We ran r²SCAN on CoCu2Ba2O2S2 (I4/mmm) and found that its density of states within about 0.4 eV of the Fermi level is 0.126 states/eV per atom and its largest spin moment on one atom is 2.426 μB. In the lab, it shows an ordered moment of 4.45 μB (for Co, powder neutron diffraction).
We ran r2SCAN-L on Hf2STe3 (C2/m) (remark: doubtful: it includes the strain energy of another functional's geometry) and found that its formation energy is -1.1 eV/atom.
We ran GGA-PBEsol on a (001) film of Pt-Ni-Cu compound Pt2NiCu3 (about 11 Å thick (on the ordered crystal's own axes), with Fe for the outermost Cu) and found that its magnetic moment is 0.7 μB/atom.
When the Fe-Co-Al compound FeCoAl2 (I4_1/amd) is calculated with GGA-PBEsol, the lattice constant a is 5.659 Å and the lattice constant c is 11.35 Å.
We ran r2SCAN-L on a Hf_i^{0} center in Mg-Hf-Zr compound Mg3HfZr12 (P4/mmm) (32-atom cell) and found that its density of states within about 0.4 eV of the Fermi level is 1.159 states/eV per atom.
We ran GGA-PBEsol on the (110) facet of Mg-Rh compound Mg2Rh (I4/mmm) (4.5 Å film) and found that its surface energy is 1.4 J/m2.
We ran GGA-PBEsol on AgHg2AlS4 (silver mercury aluminum sulfide) (Ama2) (remark: doubtful: the gap is so narrow that the bands may be inverted) and found that its electron effective mass is 0.09 m_e.
We ran SCAN+rVV10 on the (100) facet of Pt-Ag-Zn compound Pt2AgZn2 (P4/mbm) (3.7 Å film) and found that its theoretical band gap is 0.0 eV.
When the Ca-Pd-Zn compound Ca2Pd2Zn (C2/m) is calculated with HSE, the volume is 22 Å³/atom.
We ran HSE on the (110) facet of Ni-Au compound NiAu2 (I4/mmm) (6.0 Å film) and found that its work function is 5.2 eV.
We ran PBEsol+SOC on the (311) surface of L12 FePd3 (Pm-3m) (3.5 Å film) and found that its work function is 4.7 eV.
When the (110) surface of KHgTlTe (F-43m) (8.5 Å film) is calculated with GGA-PBEsol (remark: doubtful: the cells may differ in a second way, such as a distortion that only some of them made, so their differences needn't come from the stated change), the ionization potential is 3.9 eV.